{"compound": "orthorhombic CrPt", "space_group": "No. 51", "system": "-3% biaxial strain parallel to (001)", "method": "DFT (r2SCAN)", "computed band gap [eV]": 0.00}
{"compound": "tetragonal CoGe2Ni2W", "space_group": "No. 99", "method": "PBEsol+DMFT", "computed band gap [eV]": 0.00}
{"compound": "triclinic C14H4Te12", "space_group": "No. 2", "method": "HSE06+D3", "computed band gap [eV]": 1.06}
{"compound": "monoclinic AlCa4Ni4", "space_group": "No. 12", "system": "+0.75% biaxial strain parallel to (010)", "method": "HISS", "computed band gap [eV]": 0.00}
{"compound": "trigonal AlGa7Se6Te2", "space_group": "No. 156", "system": "under 6 GPa pressure", "method": "HSE06+D3", "computed band gap [eV]": 1.02}
{"compound": "tetragonal ordered Si0.1Ge0.9", "space_group": "No. 119", "method": "hybrid DFT (HSE06)", "computed band gap [eV]": 0.92}
{"compound": "MgAg2SiSSe3", "space_group": "Cm", "method": "PBEsol0", "computed band gap [eV]": 2.47}
{"compound": "TiVGe2", "space_group": "Pmm2", "system": "+3% biaxial strain in the (100) plane", "method": "DFT (LDA)", "computed band gap [eV]": 0.00}
{"compound": "triclinic Ag2CdSeSiTe3", "space_group": "No. 1", "system": "P1 ordering, 42% unlike pairs", "method": "DFT (r2SCAN)", "computed band gap [eV]": 0.42}
{"compound": "trigonal Pt3SSe4Te", "space_group": "No. 156", "method": "MN15-L", "computed band gap [eV]": 0.00}
{"compound": "trigonal O8ScSe2Tl", "space_group": "No. 164", "method": "vdW-DF-cx", "computed band gap [eV]": 3.54}
{"compound": "trigonal Se2SnTe2Zr", "space_group": "No. 164", "system": "+1.5% biaxial strain parallel to (0001)", "method": "HSE06+D3(BJ)", "computed band gap [eV]": 0.00}
{"compound": "trigonal Ag2As4Mg2Sr3", "space_group": "No. 164", "method": "r2SCAN0", "computed band gap [eV]": 1.68}
{"compound": "rhombohedral AgBaBr6", "space_group": "No. 166", "method": "r2SCAN-L", "computed band gap [eV]": 0.00}
{"compound": "YIr3Si2", "space_group": "P6/mmm", "method": "DFT (LDA)", "computed band gap [eV]": 0.00}
{"compound": "cubic Sc3Sn", "space_group": "No. 221", "method": "r2SCAN+SOC", "computed band gap [eV]": 0.00}
{"compound": "tetragonal CuPt5", "space_group": "No. 123", "method": "HLE17", "computed band gap [eV]": 0.00}
{"compound": "rhombohedral Bi2CaGeO6", "space_group": "No. 146", "system": "at the lattice parameters of CaBi2NbO6", "method": "DFT-PBEsol", "computed band gap [eV]": 2.56}
{"compound": "trigonal AsBr2La2", "space_group": "No. 164", "system": "at the lattice parameters of La2PBr2", "method": "SG4", "computed band gap [eV]": 0.00}
{"compound": "cubic AuInPdZr", "space_group": "No. 216", "method": "vdW-DF-C09", "computed band gap [eV]": 0.00}
{"compound": "AlAsO4", "space_group": "C2221", "method": "DD-r2SCANH", "computed band gap [eV]": 8.97}
{"compound": "MnCoNbSi2", "space_group": "I-4m2", "system": "on the lattice of MnCoZrSi2", "method": "hybrid DFT (HSE06)", "computed band gap [eV]": 0.00}
{"compound": "orthorhombic CSi5", "space_group": "No. 21", "method": "PBEsol0", "computed band gap [eV]": 0.96}
{"compound": "tetragonal CoCu2O2Se2Sr2", "space_group": "No. 139", "method": "DFT-PBEsol", "computed band gap [eV]": 0.00}
{"compound": "monoclinic ordered BaSn0.75Ge2.25", "space_group": "No. 8", "system": "[001] axis strained by +1.6%, remaining dimensions unchanged", "method": "HSE03", "computed band gap [eV]": 0.00}
{"compound": "SrCaIr3Rh", "space_group": "R-3m", "system": "R-3m order with 75% unlike pairs", "method": "DFT (r2SCAN)", "computed band gap [eV]": 0.00}
{"compound": "orthorhombic Co5Si3", "space_group": "No. 65", "method": "DFT (r2SCAN)", "computed band gap [eV]": 0.00}
{"compound": "monoclinic AlInS6Sc2", "space_group": "No. 8", "system": "at the lattice parameters of Sc2AlInSe6", "method": "r2SCAN+D3(BJ)", "computed band gap [eV]": 1.45}
{"compound": "rhombohedral Ba2BiO6Ta", "space_group": "No. 148", "system": "[11-20] axis strained by -2.4%, remaining dimensions unchanged", "method": "DFT-PBEsol", "remark": "doubtful: the cells may differ in a second way, such as a distortion that only some of them made, so their differences needn't come from the stated change", "computed band gap [eV]": 2.27, "expt.": "Ba2BiO6Ta (R-3): band gap = 3.2 eV (film, 40 nm, optical absorption)"}
{"compound": "triclinic C4CrHfZr2", "space_group": "No. 1", "system": "ordered, space group P1", "method": "hybrid DFT (HSE06)", "computed band gap [eV]": 0.00}
{"compound": "tetragonal ordered Sn0.125Ge0.125Si0.75", "space_group": "No. 82", "method": "WC", "computed band gap [eV]": 0.43}
{"compound": "TlMnBr3", "space_group": "Pm-3m", "system": "on the lattice of TlMnCl3", "method": "PBEsol+DMFT", "computed band gap [eV]": 2.30}